AlNi3Pu2 [R-3m]
functional: r²SCAN
formation enthalpy: -0.38 eV per atom

(1 0 1) MnP-type molybdenum monoarsenide surface [Pnma]
functional: RPBE
activation barrier Ea for dissociating gaseous H2O on the surface, calculated with the RPBE functional: 0.49 eV
activation barrier Ea for H2O(ads) dissociation calculated with the RPBE functional: 0.74 eV
transition-state energy ETS for dissociative adsorption of H2O with the RPBE functional: 0.49 eV
DFT-RPBE adsorption energy Ead of molecularly adsorbed H2O: -0.25 eV
RPBE dissociative adsorption energy of H2O (adjacent fragments): 0.26 eV

1.06-µm-thick InP doped at 1.5×10¹⁶ cm⁻³
functional: VASP (mBJ)
reverse breakdown voltage: 51.3 V
common logarithm of the tunnelling current at the onset of breakdown: -15.5 A/cm²
electron-initiated impact ionisation threshold: 3.29 eV
drift velocity of electrons at breakdown: 0.545 10⁷ cm/s
field strength for a hole impact ionisation rate of 10⁴ per cm: 0.437 MV/cm

1.4 µm of Ga2AsP, doped to 1.5e16 cm⁻³
functional: VASP (mBJ)
reverse breakdown voltage: 59.6 V
electron-initiated impact ionisation threshold: 3.16 eV

BeRb2SiO4 [F-43m]
functional: G₀W₀@r²SCAN
minimum direct band gap Eg (G0W0 on r2SCAN): 7.92 eV
Eg,dir − Eg (G0W0 on r2SCAN): 0.01 eV

(2 0 1) InNi2Sc2 surface [P4/mbm]
functional: PET-MAD (on structures that it relaxed, not DFT)
MLIP activation barrier Ea for N2 dissociation from the gas phase at MLIP-optimized geometries: 0.00 eV
dissociation barrier of adsorbed N2 (MLIP, on MLIP-relaxed structures): 0.91 eV

Au4Mn [I4/m]
functional: r²SCAN
magnetic moment per atom: 0.87 Bohr magnetons per atom
measured: net moment = 0.82 μB/atom (at 4 K, by SQUID magnetometry, on a polycrystal)

ThZrIr2Sb2 [Pmn21]
functional: r²SCAN+D4
magnetic moment per atom: 0.00 Bohr magnetons per atom

10^17.8 cm⁻³ Al-doped 4H-SiC from growth at 1200 °C and anion share 1
functional: our DFT code (r²SCAN)
remark: in holes, at the solubility limit
doping limit in cm⁻³ (log10): 18.59

(1 1 2) Ag2Pt2Ba surface [I4/mmm]
functional: GGA-PBE
surface energy σ: 0.65 J/m2

(1 1 0) ZnPb2TeO6 surface [Fm-3m]
functional: HSE06, with the vacuum from r²SCAN+rVV10
IP (HSE06): 7.25 eV
EA (HSE06): 4.35 eV

(1 0 0) BeCsPS4 surface [I-4]
functional: r²SCAN+rVV10
surface energy σ: 0.20 J/m2

sodium hexafluorozirconate [C2/c]
functional: r²SCAN
ρ: 3.60 g cm⁻³
formation energy with respect to competing phases: 8 meV/atom
E_coh: 5.09 eV per atom

sodium fluoride [P6_3/mmc]
functional: r²SCAN
ρ: 2.86 g cm⁻³
formation energy with respect to competing phases: 46 meV/atom
E_coh: 3.88 eV per atom
measured: NaF (Fm-3m): cohesive energy = 181.9 kcal/mol, or 3.944 eV per atom; NaF (cubic, Fm-3m): density = 2.804 g/cm³ (single crystal, 300 K)

SiO2(0.7 nm)/HfO2(2.5 nm)/MoC structure whose capping and contact planes respectively contain 2 Sc and 1 Nb
functional: PBEsol interface line-up with HSE06 oxide band edges
effective metal work function: 4.47 eV

NiSrGe [Cmce]
functional: r²SCAN
volume per atom: 23.0 A^3/atom
measured: NiSrGe (Pnma): volume = 22.71 Å³/atom (293 K, diffraction)

TiCa2S4 [Cmm2]
functional: r²SCAN
magnetic moment per atom: 0.00 Bohr magnetons per atom

NiSi2 [Fm-3m]
functional: r²SCAN
volume per atom: 13.0 A^3/atom
measured: volume = 13.17 Å³/atom (diffraction)

BAs, doped with 10^18.78 cm⁻³ Be, grown at 900 °C with anion share 0.5 and 10^−1 bar of hydrogen, annealed at 700 °C
functional: HSE (25% exact exchange, 33% in cubic BN) defect energies in mass action
log10 of the free hole concentration p in cm⁻³: 18.78
log10 of the solubility limit in cm⁻³: 19.02
μ − μ_sat: -0.115 eV

MgNi2Sb [Fm-3m], (331) surface, no spin
functional: r²SCAN+rVV10
surface energy σ: 1.20 J/m2

0.66 µm of Al3InP4, doped to 1e15 cm⁻³
functional: VASP (mBJ)
reverse breakdown voltage: 50.5 V
electron-initiated impact ionisation threshold: 3.56 eV

barium thorate [Pnma]
functional: r²SCAN+rVV10
formation enthalpy: -3.68 eV per atom

SrGeF6 [R-3m]
functional: a learned potential, on slabs that it relaxed and DFT didn't
Wulff-averaged surface energy from slabs optimized by a machine learning interatomic potential without DFT relaxation: 0.38 J/m2
area fraction of the dominant facet family in the Wulff shape (MLIP-relaxed slabs, no DFT relaxation): 74 %
equilibrium crystal shape (ECS) flatness (slabs relaxed by ML potential, not DFT): 1
elongation of the Wulff polyhedron based on surface slabs relaxed by a machine-learned force field instead of DFT: 1.84
equilibrium morphology sphericity (slabs optimised by ML potential, not by DFT): 0.86

YPdCu4 [F-43m]
functional: r²SCAN
ρ: 8.65 g cm⁻³
formation energy with respect to competing phases: -18 meV/atom
E_coh: 4.32 eV per atom
density of states at the Fermi level: 0.65 per eV per atom

Heusler SnTaCo2
functional: GGA-PBEsol
maximum atomic magnetic moment μ_max: 0.69 Bohr magnetons
magnetic polarization J: 0.00 T
magnitude of the spin polarization at the Fermi level: 0.0 %
min(E_non-FM) − EFM: -7 meV per magnetic atom

(1 0 0) Ni2NdSb2 surface [Pnma]
functional: r²SCAN
molecular CH4 adsorption energy (DFT, r2SCAN): -0.24 eV

TiCaN2 [P4/nmm]
functional: r²SCAN
formation enthalpy: -1.64 eV per atom

(0001) BiNaCl6 surface [R-3]
functional: vdW-DF3-opt2
IP: 8.02 eV

SiO2 (CFI framework, T = 380 K, p = 1 bar), N2 containing 10% SF6
functional: VASP (PBE-D3)
selectivity factor: 160

(1 0 0) L12 Cu3Pd surface [Pm-3m]
functional: GGA-PBE
surface energy σ: 1.51 J/m2

MoPoO6 [R-3]
functional: r²SCAN+U
magnetic moment per atom: 0.00 Bohr magnetons per atom

ReCo3Si4 [R3], (10-11) surface
functional: learned potential, on a structure that it relaxed and DFT didn't
MLIP adsorption energy of C (MLIP-relaxed structure, no DFT relaxation): 2.29 eV
MLIP adsorption energy of O (MLIP-relaxed structure, no DFT relaxation): -0.64 eV
MLIP-predicted adsorption energy difference (C minus O) at the MLIP-optimized geometry without DFT reoptimization: 2.92 eV